Formula; Symmetry; System; Theory; Remark; Result; lab value
Zn2SnGeO6; C2/m; +2% uniaxial strain along [001], other dimensions held; DFT (PBE); -; electron effective mass m* 0.21 m_e; -
CsRbVO3; Cmce; -; PBE+U; -; "unit-cell parameter a 6.129 Å; b lattice parameter 12.64 Å; unit-cell edge length c 13.76 Å"; -
NaCl-type lithium bromide; -; at 3 GPa; PW91; -; average volume per atom 19.0 Å³ per atom; LiBr (Fm-3m) at ambient pressure: volume = 20.81 Å³/atom (diffraction)
ordered Sn0.25Si0.75C; P3m1; +0.75% biaxial strain in the (0001) plane; DFT (PBE); -; "lowest Γ-point phonon frequency excluding acoustic modes (imaginary reported as negative) 115.5 1/cm; ⟨ε_∞⟩ 7.839"; -
Fe3AlSi; Pm-3m; -; DFT-LDA; -; largest on-site spin moment 1.851 μB; -
CuBi2AlSe5; P3m1; -; rVV10; doubtful: it includes the strain energy of another functional's geometry; ΔH_f -0.34 eV/atom; -
ordered Ge1.5Si1.5N4; C2; +3% biaxial strain in the (001) plane; DFT (PBE); -; calculated energy band gap 2.43 eV; -
ordered Ga0.75Al0.25P; Cm; +3% biaxial strain in the (001) plane, other dimensions held; MACE-MPA-0 (machine-learned potential); -; "E_strained − E_unstrained 22.27 meV atom⁻¹; avg. in-plane stress (+ = tension) 5.353 GPa"; -
zinc tantalate; C2/m; at 10 GPa; DFT (PBEsol); -; "unit-cell parameter a 9.607 Å; b lattice parameter 3.711 Å; unit-cell edge length c 6.299 Å; density 8.513 g/cm^3; average nearest-neighbor distance 1.864 Å; shortest Zn–X distance (X in the first shell) 1.887 Å"; -
ordered Ta0.4Nb0.6C; Immm; +0.75% uniaxial strain along [100]; DFT (PBEsol); -; average volume per atom 11.0 Å³ per atom; -
Sr2ZrPbO6; P4/mmm; -; DFT (PBE); doubtful; directionally averaged hole effective mass (harmonic mean) 0.842 m_e; -
CaCo2O4; Fd-3m; -; PET-OMat-S (machine-learned potential); -; relative total energy (Pnma phase taken as zero) 61.10 meV atom⁻¹; -
HFeO2; P-1; -; DFT (PBEsol); -; longest H bond length in the first coordination shell 1.210 Å; -
TiAgAl2; P4/mmm; -; DFT (r2SCAN); -; lowest Γ-point phonon frequency excluding acoustic modes (imaginary reported as negative) 149.5 1/cm; -
chromium(III) arsenate; I-4; -; CHGNet 0.3.0 (machine-learned potential); -; lowest Γ-point phonon frequency excluding acoustic modes (imaginary reported as negative) 127.1 1/cm; -
ZrNb2N3; P-3m1; -; DFT (PBEsol); -; ΔH_f -1.46 eV/atom; -
Co2AgAu; P-6m2; +1.5% uniaxial strain along [1-100]; EAM (force field); -; "E_strained − E_unstrained 1.289 meV atom⁻¹; uniaxial stress (tension positive) 1.935 GPa"; -
antimony triiodide; R-3; on the lattice of AsI3; GLLB-SC; -; directionally averaged hole effective mass (harmonic mean) 1.177 m_e; -
Zn4VGaO7; C2/c; -; PBE+U; -; ΔH_f -2.00 eV/atom; -
W2AlN; P6_3/mmc; -2% biaxial strain in the (11-20) plane; DFT (PBE); -; "unit-cell parameter a 2.811 Å; unit-cell edge length c 14.59 Å; density 13.31 g/cm^3; average nearest-neighbor distance 2.307 Å; shortest Al–X distance (X in the first shell) 2.732 Å; longest Al bond length in the first coordination shell 2.903 Å"; -
Pb2TiSnO6; Pmm2; +2.4% biaxial strain in the (001) plane; DFT (PBE); -; calculated energy band gap 2.08 eV; -
La2Au2MgSn; P3m1; -; DFT (PBE); -; bulk modulus K 55 GPa; -
ordered SnS1.6Se0.4; P3m1; -; MACE-MPA-0+D3(BJ) (machine-learned potential); -; average volume per atom 23.0 Å³ per atom; -
ScGaP2O8; P-4; -; PET-OMAD-S (machine-learned potential); -; average volume per atom 17.2 Å³ per atom; -
Rb4CuSbBr3; P-6m2; -; PET-OMat-S (machine-learned potential); -; lowest Γ-point phonon frequency excluding acoustic modes (imaginary reported as negative) -25.19 1/cm; -
Ge2SSe3; P3m1; -; PBE+D3(BJ); without LO-TO splitting; highest-frequency Γ mode without LO–TO splitting 347 1/cm; -
GeSi3; P-4m2; -3% biaxial strain in the (001) plane; hybrid DFT (HSE06); -; calculated energy band gap 0.58 eV; -
ordered TiPtSi0.5Ge0.5; P-4m2; -; DFT (PBEsol); -; bulk modulus K 173 GPa; -
ZrNbN2; Pmma; -; LAK; -; D(E) averaged from about 0.4 eV below to about 0.4 eV above E_F 0.395 states/eV per atom; -
TaNb5N6; Pmm2; -2% uniaxial strain along [100]; DFT (PBE); -; "longest Ta bond length in the first coordination shell 2.230 Å; mean ε_trans 0.432 %"; -
Cr4Bi2O9F2; C2/m; -; PBE+U; -; average volume per atom 12.2 Å³ per atom; -
Sn2OF2; C2/m; -2.25% uniaxial strain along [001], other dimensions held; rev-vdW-DF2; -; "E_strained − E_unstrained 2.144 meV atom⁻¹; uniaxial stress (tension positive) -1.192 GPa"; -